Computed values

We ran PET-OMat-S (machine-learned potential) on FeRh2Ga3 [#123] and found that its bulk modulus is 177 GPa.
We ran HSE06+D3(BJ) on Sb4Se2S3 [#15] and found that its onset of strong absorption (10 per μm) is 1.849 eV, its reflectance at 589 nm is 34.77 %, its refractive index at 589 nm is 3.768, its refractive index at 193 nm is 1.655 and its extinction coefficient at 193 nm is 2.000.
When Cu5Fe [Cmmm] is calculated with DFT-r2SCAN, the formation energy is 0.11 eV/atom.
We ran r2SCAN-L on TaNi7 [Fm-3m] and found that its density of states within about 0.2 eV of the Fermi level is 1.062 states/eV per atom.
We ran DFT-PBEsol on cubic perovskite KOsO3 and found that its Poisson's ratio (Hill average) is 0.278, its longitudinal speed of sound in a polycrystal is 6.805 km/s, its transverse speed of sound in a polycrystal is 3.773 km/s and its elastic Debye temperature is 552.8 K.
We ran r2SCAN+SOC on RbKPb2P2 [#156] and found that its formation energy is -0.38 eV/atom.
We ran DD-PBE0 on C14H12Ag2F6N4S4 [#2] and found that its calculated smallest direct gap is 3.837 eV.
When La2Ir4GaSi3 [P-4m2] is calculated with SevenNet-0 (machine-learned potential), the shear modulus (Hill average) is 27.82 GPa, the Young's modulus (Hill average) is 78.58 GPa, the elastic constant C11 is 178.4 GPa, the elastic constant C12 is 121.0 GPa, the elastic constant C13 is 140.2 GPa and the elastic constant C33 is 198.1 GPa.
When C8H6S2 (P21/c) is measured, the volume is 11.85 Å³/atom (173 K, diffraction). When C8H6S2 [#14] is calculated with r2SCAN+D3(BJ), the volume is 11.4 Å³/atom.
We ran WC on GaCoF6 [#148] (remark: doubtful: it includes the strain energy of another functional's geometry) and found that its formation energy is -2.09 eV/atom.
When C16H4Cl4N4 [#2] (at a pressure of 0.5 GPa) is calculated with HSE06+D3, the longest distance from Cl to its first shell of neighbours is 1.704 Å and the change in volume is -4.393 %.
We ran DFT-PBEsol on Co5Ge3 [#65] ((010)-plane biaxial strain: +2.4%) and found that its calculated band gap is 0.00 eV.
When YNiCu [#51] ((100)-plane biaxial strain: +1%) is calculated with r2SCAN+rVV10, the density of states within about 0.2 eV of the Fermi level is 0.606 states/eV per atom, the energy relative to the unstrained cell is 0.978 meV/atom and the mean in-plane stress, positive in tension is 0.903 GPa.
We ran DFT-PBEsol on Hf3Sn5C4S2O2 [#6] and found that its density is 8.279 g/cm³, its mean distance to the nearest neighbour is 2.262 Å, its lattice constant a is 6.192 Å, its lattice constant b is 3.421 Å, its lattice constant c is 12.43 Å and its β of the conventional cell is 104.2 °.
When Cu7In [#225] is calculated with GFN1-xTB (tight binding), the longitudinal speed of sound in a polycrystal is 3.662 km/s, the transverse speed of sound in a polycrystal is 1.595 km/s and the elastic Debye temperature is 218.2 K.
When Ta5Al [#12] (at a pressure of 3 GPa) is calculated with HISS, the density of states within about 0.2 eV of the Fermi level is 0.483 states/eV per atom.
We ran DFT (LDA) on SbAsTe3 [#1] (remark: doubtful: it includes the strain energy of another functional's geometry) and found that its formation energy is 0.01 eV/atom.
When Mn6Si3Ge [#160] (at a pressure of 3 GPa) is calculated with SOGGA, the density of states within about 0.2 eV of the Fermi level is 0.923 states/eV per atom, the spin polarisation near the Fermi level is 64.10 % and the largest spin moment on one atom is 1.011 μB.
We ran DFT-r2SCAN on WTi2IrO8 [#35] and found that its longest distance from Ti to its first shell of neighbours is 2.056 Å.
We ran r2SCAN+rVV10 on Pd2Ge [#189] (at the lattice parameters of Ni2Ge) and found that its calculated band gap is 0.00 eV.
We ran MACE-MPA-0 (machine-learned potential) on Cd5Zn2Te7 [R3m] and found that its volume is 34.7 Å³/atom.
When TaTi2S2Se4 [#156] is calculated with DFT-r2SCAN, the density of states within about 0.2 eV of the Fermi level is 0.329 states/eV per atom.
When Ca5Cd [#12] is calculated with DFT-r2SCAN, the volume is 38.1 Å³/atom.
We ran DFT-PBEsol on CoNi3Cu4 [#160] and found that its magnetic moment is 0.31 μB/atom.